First-principles data

When neutral V_O in KNOF2 (Pnma, no. 62) (O-rich regime) is calculated with r2SCAN, the formation energy before geometry optimization is 5.68 eV and the net magnetic moment change Δμ is 0.0 μB.
When LiYF4 (I41/a, no. 88) is calculated with BEEF-vdW, the C33 is 145 GPa, the C44 is 37.5 GPa and the C66 is 26.9 GPa. Experiment gives it a C33 of 156 GPa (ultrasonic), a C44 of 40.6 GPa (ultrasonic) and a C66 of 17.7 GPa (ultrasonic).
We ran r²SCAN+rVV10 on IrBrCl6 (C2/c, no. 15) and found that its magnitude of m_s(Ir) with SOC is 0.64 μB.
We ran r²SCAN + spin-orbit coupling on VRuRhGe (I-4m2, no. 119) and found that its anisotropy constant K is 0.11 MJ/m³ and its magnetocrystalline anisotropy energy is 0.076 meV per magnetic atom.
When the Pd(111)/monolayer BiOCl contact is calculated with r²SCAN+rVV10 with HSE06 band edges (remark: this method failed a lab check: a barrier's change between two contacts, against spectra), the n-type Schottky barrier is -0.039 eV.
When K2Li2SrF7 (C2/m, no. 12) is calculated with r²SCAN shifted to the HSE06 gap, the α at 589 nm (direct transitions only) is 18 per μm.
We ran r2SCAN on K4NaCd3F12 (Im-3m, no. 229) and found that its Curie point T_c is 68 K, its Curie-Weiss temperature θ_CW is 123 K and its magnon band width is 1170 meV.
When Ni3PdO6 (R3, no. 146) is calculated with r²SCAN+U, the r.m.s. amplitude of thermal vibration of Ni along the c-axis at T = 298 K is 0.060 Å, the 298 K rms displacement ⟨u_⊥c²⟩^(1/2) of nickel atoms is 0.057 Å, the r.m.s. amplitude of thermal vibration of Pd along the c-axis at T = 298 K is 0.051 Å, the 298 K rms displacement ⟨u_⊥c²⟩^(1/2) of palladium atoms is 0.048 Å, the r.m.s. amplitude of thermal vibration of O along the c-axis at T = 298 K is 0.069 Å and the 298 K rms displacement ⟨u_⊥c²⟩^(1/2) of oxygen atoms is 0.065 Å.
We ran r²SCAN with HSE06 band edges on Mo on V's site in Ca2V2O7 (C2/m) (in the growth that favours it most) and found that its formation energy at the VBM for charge state +1 is -2.87 eV, its formation energy at the VBM for charge state 0 is 0.90 eV and its formation energy at the VBM for charge state -1 is 5.06 eV.
When holes in Li2B2Se5 (C2/c) is calculated with HSE06 + spin-orbit coupling, the maximum PF/τ at 300 K is 9.4 ×10¹⁰ W/(m K² s), the maximum PF/τ at 600 K is 18 ×10¹⁰ W/(m K² s) and the maximum PF/τ at 900 K is 25 ×10¹⁰ W/(m K² s).
We ran r2SCAN on Ba3ZnIn (P21/c, no. 14) and found that its principal component of the electric field gradient at the zinc site is 4.05 ×10²¹ V/m², its η_Q(Zn) is 0.90, its size of the Zn NMR quadrupolar coupling C_Q is 12.0 MHz, its Zn NQR frequency ν_NQR (highest line) is 3.22 MHz, its principal component of the electric field gradient at the indium site is 5.72 ×10²¹ V/m² and its η_Q(In) is 0.99.
When MoOF2 (I4/m, no. 87) is calculated with HSE06, the max. abs. magnetic moment per Mo atom (within atomic spheres) is 1.52 μB.
When Ca2CoIr (R3m, no. 160) is calculated with r²SCAN+rVV10, the principal component of the electric field gradient at the iridium site is 5.95 ×10²¹ V/m² and the η_Q(Ir) is 0.00.
When Ca4BiSbS (I4mm, no. 107) is calculated with HSE06 + spin-orbit coupling, the σ/τ (undoped, 600 K) is 0.00012 ×10¹⁸ per Ω m s and the σ/τ (undoped, 900 K) is 0.0069 ×10¹⁸ per Ω m s.
We ran HSE06 + spin-orbit coupling on positive charge carriers (holes) in beta-K2Te2 and found that its Seebeck coefficient α for a doping density of 1e+21/cm³ at 300 K is 32 μV K⁻¹.
We ran r²SCAN+rVV10 on RhIrSb6 (C2/m) and found that its principal component of the electric field gradient at the iridium site is -3.49 ×10²¹ V/m², its η_Q(Ir) is 0.07, its size of the Ir NMR quadrupolar coupling C_Q is 68.9 MHz and its Ir NQR frequency ν_NQR (highest line) is 34.5 MHz.
When Ba3Ca2Si2N6 (C2/c, no. 15) is calculated with r²SCAN + spin-orbit coupling, the intrinsic thermopower at 900 K is -751 μV K⁻¹.
We ran r2SCAN on CaNiIrGa2 (I-4m2, no. 119) and found that its principal component of the electric field gradient at the iridium site is 2.80 ×10²¹ V/m², its η_Q(Ir) is 0.00, its size of the Ir NMR quadrupolar coupling C_Q is 55.3 MHz and its Ir NQR frequency ν_NQR (highest line) is 27.7 MHz.
When CaPdF5 (C2/c, no. 15) is calculated with r²SCAN shifted to the HSE06 gap, the Abbe number V_d is 6.3.
We ran r2SCAN on Au-197 Moessbauer spectrometry of LaAu2Sn2 (I4/mmm, no. 139) and found that its QS(Au) is -1.88 mm/s, its principal component of the electric field gradient at the gold site is -17.8 ×10²¹ V/m² and its η_Q(Au) is 0.00.
When the 193Ir Mössbauer spectrum of Ba20Ru11IrO48 (Pm) is calculated with r2SCAN, the QS(Ir) is 5.62 mm/s, the principal component of the electric field gradient at the iridium site is 36.5 ×10²¹ V/m² and the η_Q(Ir) is 0.00.
We ran r2SCAN on YSc3Se2 (C2/m) and found that its principal component of the electric field gradient at the yttrium site is -3.35 ×10²¹ V/m² and its η_Q(Y) is 0.40.
We ran r2SCAN on Sc3ZrN3 (I-43m, no. 217) and found that its number of electrons per f.u. not assigned to any atom is 0.05.
We ran r2SCAN on Au-197 Moessbauer spectrometry of Pd8Au2P (Immm, no. 71) and found that its QS(Au) is 0.17 mm/s, its principal component of the electric field gradient at the gold site is 1.44 ×10²¹ V/m² and its η_Q(Au) is 0.76.
We ran r²SCAN+rVV10 on Ba2HgBi2 (Cmc21, no. 36) and found that its principal component of the electric field gradient at the mercury site is -7.13 ×10²¹ V/m², its η_Q(Hg) is 0.93, its size of the Hg NMR quadrupolar coupling C_Q is 66.8 MHz and its Hg NQR frequency ν_NQR (highest line) is 37.9 MHz.
When electrons in SrAlH5 (Pbcm) is calculated with r²SCAN + spin-orbit coupling, the Seebeck coefficient α for a doping density of 1e+21/cm³ at 300 K is -25 μV K⁻¹.
We ran r2SCAN on Y4MgZn (P4/mmm) and found that its η_Q(Mg) is 0.00 and its η_Q(Zn) is 0.00.
We ran r²SCAN+rVV10 on monolayer MoSe2 on Al(111) and found that its sheet-induced vacuum level shift is 0.165 eV.
We ran r2SCAN on YCoIr (Imma) and found that its principal component of the electric field gradient at the iridium site is -28.7 ×10²¹ V/m², its η_Q(Ir) is 0.32, its size of the Ir NMR quadrupolar coupling C_Q is 566 MHz and its Ir NQR frequency ν_NQR (highest line) is 288 MHz.
We ran HSE06 + spin-orbit coupling on CaCuScTe3 (P21/m, no. 11) and found that its intrinsic thermopower at 300 K is -12 μV K⁻¹.
When CaNbO2N (Pmc21, no. 26) is calculated with r2SCAN, the Fröhlich coupling constant α for electrons is 2.88 and the polaron binding energy E_pol (electron) is 227 meV.
When a film of PdSn4 on Ge(111) is calculated with r2SCAN, the interfacial energy γ is 0.46 J/m2.